Within hybrid DFT (HSE06), aluminum antimonide (+1% uniaxial deformation along [111]) is found to have a calculated smallest valence-to-conduction band gap at the same k-point of 2.249 eV. In the lab, unstrained AlSb (F-43m) shows a smallest direct gap of 2.27 eV (300 K).
trigonal platinum ditelluride in No. 164 (-1.5% biaxial strain parallel to (10-10)) was studied in DFT (PBE), where its mean atomic volume equals 25.4 A^3/atom. In experiments on unstrained PtTe2 (P-3m1), the volume is 24.43 Å³/atom (diffraction).
Within DFT (PBEsol), rhombohedral Al5PAsSb3 in No. 160 is found to have a mean atomic volume of 26.1 A^3/atom.
hexagonal TiWSi2 in No. 187 was studied in DFT (LDA), where its bulk modulus K equals 189 GPa.
Within DFT (PBEsol), InAlN2 in P3m1 (-1% uniaxial strain along [0001]) is found to have a lowest ω_opt(Γ) (< 0 if imaginary) of 143.5 1/cm.
rhombohedral TiHf4CN4 in No. 160 (-0.75% uniaxial deformation along [11-20]) was studied in SevenNet-l3i5 (machine-learned potential), where its strain energy equals 0.616 meV/atom and its uniaxial stress (tension positive) equals -2.292 GPa.
Ga2AlBAs4 in Pm (-1.5% uniaxial strain along [100]) was studied in GFN1-xTB (tight binding), where its mean atomic volume equals 20.2 A^3/atom.
Within DFT (PBE), Pb3CGe2 in P3m1 (remark: without LO-TO splitting) is found to have a maximum zone-center phonon frequency (no LO-TO splitting) of 426 1/cm.
Within PET-MAD-S 1.6 (machine-learned potential), rhombohedral Zn2CdS3 in No. 146 (biaxially strained by +2% in the (0001) plane, cell otherwise fixed) is found to have a strain energy of 7.702 meV/atom and an avg. in-plane stress (+ = tension) of 2.821 GPa.
Within DFT (r2SCAN), 2H-copper indium oxide is found to have a bulk modulus K of 140 GPa.
Within DFT (PBEsol), NiAs-type magnesium telluride in No. 194 (+2% biaxial strain parallel to (10-10)) is found to have a lowest ω_opt(Γ) (< 0 if imaginary) of 87.86 1/cm, an average high-frequency dielectric constant of 9.078 and a static refractive index n(0) averaged over directions of 3.013.
An atomically thin sheet of niobium diselenide was studied in DFT (PBE), where its electronic density of states near the Fermi level (within about 0.2 eV) equals 0.700 states/eV per atom.
tetragonal SnSi2 in No. 139 (-0.75% biaxial strain parallel to (110)) was studied in GFN1-xTB (tight binding), where its strain energy equals 0.867 meV/atom and its avg. in-plane stress (+ = tension) equals -1.547 GPa.
Within DFT (PBEsol), hexagonal Ni6Ge2Si in No. 174 is found to have a mean atomic volume of 11.3 A^3/atom.
Within RPBE, cubic cesium aluminate in No. 227 is found to have a mean atomic volume of 17.9 A^3/atom. In experiments on it, the volume is 16.60 Å³/atom (diffraction).
Within DFT (PBE), tetragonal TiHfPb2O6 in No. 123 is found to have a mean atomic volume of 13.5 A^3/atom.